PBEsol+SOC run on PdPtCo2 (Pmmm) finished: calculated band gap = 0.0 eV
DFT-LDA run on high-pressure clinoenstatite (MgSiO3) (C2/c) (remark: doubtful) finished: directionally averaged hole effective mass (harmonic mean) = 2.604 m₀
rev-vdW-DF2 run on Pb2SeBr2 (R-3m), -3.6% uniaxial strain along [1-100], other dimensions held finished: conduction-band effective mass = 0.25 m₀
GGA-PBEsol run on RbBr3 (R-3m) finished: atomic volume = 51 Å³/atom
optB88-vdW run on Co5MoWNb (Amm2) (remark: doubtful: it includes the strain energy of another functional's geometry) finished: E_f = 0.0 eV per atom
r2SCAN+SOC run on Be8HfTa3 (Fmmm) finished: D(E) averaged from about 0.4 eV below to about 0.4 eV above E_F = 0.332 states/eV per atom
PET-OMat-S (machine-learned potential) run on WVO5 (Cm) finished: Voigt–Reuss–Hill shear modulus = 60.45 GPa, Hill-averaged Young's modulus = 159.6 GPa, Hill-averaged Poisson ratio = 0.320, polycrystalline longitudinal sound velocity = 6.413 km/s, transverse acoustic velocity v_T in polycrystalline form = 3.298 km/s, Debye temperature from elastic constants = 462.6 K
PBEsol+U+D4 run on Zn2SeO (P-4m2) finished: Voigt–Reuss–Hill shear modulus = 30.99 GPa, Hill-averaged Young's modulus = 84.01 GPa, C11 = 161.1 GPa, C12 = 75.77 GPa, C13 = 81.70 GPa
GGA-PBEsol run on Ta3V2TiGe3 (Amm2), +6.75% shear strain between [001] and [100] finished: magnetic moment per atom = 0.2 Bohr magnetons per atom
GGA-PBEsol run on zinc-blende CdS finished: atomic volume = 25 Å³/atom; vs measured: volume = 24.81 Å³/atom (diffraction)
GGA-PBEsol run on AgCuSi4P6 (Cm) finished: atomic volume = 18 Å³/atom
HSE06 hybrid DFT run on Sn4PtS8Se2 (P3m1) finished: calculated lowest direct bandgap = 1.951 eV
r2SCAN meta-GGA run on Zn3Hg2MgTe6 (Pmm2) finished: atomic volume = 32 Å³/atom
HSE06 hybrid DFT run on MnGe4Se5 (Immm) (remark: doubtful: it includes the strain energy of another functional's geometry) finished: E_f = -0.3 eV per atom
HSE06 hybrid DFT run on Co5USi3 (P4/mmm) finished: D(E) averaged from about 0.2 eV below to about 0.2 eV above E_F = 0.454 states/eV per atom, spin polarization near E_F = 2.45 %, largest on-site spin moment = 1.689 μB
r2SCAN meta-GGA run on TiCa2S2Se2 (I4/mmm) finished: E_f = -1.8 eV per atom
rSCAN run on TiS2, 2D form finished: valence band maximum below the vacuum level = 6.2 eV
GGA-PBEsol run on Cs2MoI6 (P-3m1) finished: D(E) averaged from about 0.2 eV below to about 0.2 eV above E_F = 0.515 states/eV per atom, spin polarization near E_F = 99.98 %, Voigt–Reuss–Hill shear modulus = 4.87 GPa, Hill-averaged Young's modulus = 12.86 GPa, C11 = 25.14 GPa, C12 = 10.52 GPa
HSE06 hybrid DFT run on ZnCu2SiO4 (C2/m) finished: calculated lowest direct bandgap = 3.123 eV
MACE-MPA-0 (machine-learned potential) run on PbLi2Dy (Fm-3m) finished: lowest zone-centre optic mode frequency (negative when imaginary) = 94.03 1/cm
HSE06 hybrid DFT run on YPd2In3 (P6/mmm) (remark: without LO-TO splitting) finished: highest-frequency Γ mode without LO–TO splitting = 245 1/cm
WC run on Sn4Au4Sr3Ba (C2/m) finished: calculated band gap = 0.0 eV
GGA-PBEsol run on CdP2 (Pna2_1), at 1 GPa finished: conduction-band effective mass = 0.50 m₀
GGA-PBEsol run on Sn2AuSb3 (Cm) finished: calculated band gap = 0.0 eV
GGA-PBEsol run on Au4Pb (I4/m) finished: bulk modulus B_0 = 118 GPa
PET-OMAD-S (machine-learned potential) run on Mo2P (I4/mcm) finished: Voigt–Reuss–Hill shear modulus = 96.16 GPa, Hill-averaged Young's modulus = 256.1 GPa, C11 = 440.1 GPa, C12 = 211.4 GPa, C13 = 182.3 GPa, C33 = 304.9 GPa
HSE06 hybrid DFT run on In3NAs2 (P3m1), at 3 GPa finished: D(E) averaged from about 0.4 eV below to about 0.4 eV above E_F = 0.070 states/eV per atom
MS2 run on GaSrSiH (P3m1), -1.2% biaxial strain in the (10-10) plane finished: conduction-band effective mass = 0.28 m₀
HSE06 hybrid DFT run on Ti4K2O9 (C2/m), +2.4% uniaxial strain along [010], other dimensions held (remark: doubtful) finished: directionally averaged hole effective mass (harmonic mean) = 4.391 m₀
TASK run on ZrHf4S9Se (P3m1) finished: conduction-band effective mass = 0.78 m₀
PET-OMat-S (machine-learned potential) run on Sn2Zn2As3P (C2) finished: lowest zone-centre optic mode frequency (negative when imaginary) = 62.78 1/cm
optB86b-vdW run on Ni3AgSn2Sb (Cm), -1.5% biaxial strain in the (100) plane finished: calculated band gap = 0.0 eV